Computed values

Task: estimate the r2SCAN result for Nb<sub>3</sub>Se in No. 133 (spin polarisation off).
Answer: energy of formation -0.35 eV per atom

Q: What does r2SCAN give for Zr2N in P42/mnm (spin-orbit: if heavy)?
A: The phonon-limited resistivity at 300 K along the best direction in r2SCAN, with any correction for spin-orbit coupling is 15.67 μΩ cm, the ratio of the highest to the lowest resistivity by direction in r2SCAN, with any correction for spin-orbit coupling is 2.82, the phonon-limited resistivity at 77 K by Ziman's formula in r2SCAN, with any correction for spin-orbit coupling is 2.71 μΩ cm, the rise of the phonon-limited resistivity with temperature at 300 K in r2SCAN, with any correction for spin-orbit coupling is 0.420 % per K, the Drude lifetime of the electrons at 300 K in r2SCAN, with any correction for spin-orbit coupling is 11.2 fs and the plasma energy in r2SCAN, with any correction for spin-orbit coupling is 3.98 eV.

Task: estimate the r2SCANh result for AgCuHgZnBr6 in C2.
Answer: volume 28.7 Å³ per atom

Task: estimate the HSE06 result for YNbO<sub>3</sub> in No. 29.
Answer: theoretical least direct gap 2.25 eV and theoretical band gap with spin-orbit coupling 2.22 eV

Q: What does r2SCAN give for Ti<sub>4</sub>VC<sub>5</sub> in No. 87 (spin-orbit: if heavy)?
A: The logarithmic mean energy of the phonons that couple in r2SCAN, with any correction for spin-orbit coupling is 39.1 meV, the London penetration depth without defects in r2SCAN, with any correction for spin-orbit coupling is 56 nm, the coherence length without defects in r2SCAN, with any correction for spin-orbit coupling is 330 nm, the spread of the superconducting gap over the Fermi surface in r2SCAN, with any correction for spin-orbit coupling is 60 % and the product of λ and the phonons' mean square energy in r2SCAN, with any correction for spin-orbit coupling is 1114 meV².

Q: What does r2SCAN+U give for Cu<sub>2</sub>Ta<sub>4</sub>O<sub>11</sub> in No. 20?
A: The shear modulus is 37 GPa and the Young's modulus is 105 GPa.

Task: estimate the PBEsol, of the electrons alone, at long wavelengths result for SnTa2MoS6 in P6322.
Answer: refractive index 3.738 and birefringence 0.522

Task: estimate the AMSET without the carriers' screening of phonons (r2SCAN's bands fitted to HSE06's, with spin-orbit coupling) result for Ag<sub>2</sub>AuTaTe<sub>4</sub> in No. 111 (temperature: 600, bands: hse06, carriers: holes, doping: 19).
Answer: mobility of holes at 600 K by AMSET 109 cm²/(V s), mobility of holes at 600 K by AMSET along the second-best axis 90 cm²/(V s), share of polar phonons in the pure crystal's scattering of holes at 600 K 94 %, rate at which polar phonons scatter holes in the pure crystal at 600 K 29.7 per ps, mobility with 10¹⁹ holes per cm³ at 600 K by AMSET 71 cm²/(V s) and conductivity with 10¹⁹ holes per cm³ at 600 K by AMSET 114 S/cm

Task: estimate the Boltzmann equation in r2SCAN+rVV10 result for Bi<sub>2</sub>Se<sub>2</sub>S in No. 62.
Answer: share of the lattice thermal conductivity that is tunnelling between modes at 300 K by the Boltzmann equation in r2SCAN 16.41 %, mean width of the phonons, as a share of their frequency, at 300 K by the Boltzmann equation in r2SCAN 3.87 % and mean lattice thermal conductivity at 300 K by the Boltzmann equation in r2SCAN 0.98 W/(m K)

Q: What does HSE06 give for cubic perovskite BaZrO<sub>3</sub>?
A: The theoretical band gap is 4.69 eV.
In the lab, BaZrO3 (Pm-3m) shows a band gap of 4.76 eV (cubic perovskite, UV-visible transmittance).

Task: estimate the r2SCAN+rVV10 result for ScSbSe<sub>3</sub> in No. 176.
Answer: volume 29.9 Å³ per atom

Task: estimate the r2SCAN result for Sm<sub>2</sub>O<sub>2</sub>(O<sub>2</sub>) in No. 12.
Answer: bulk modulus 150 GPa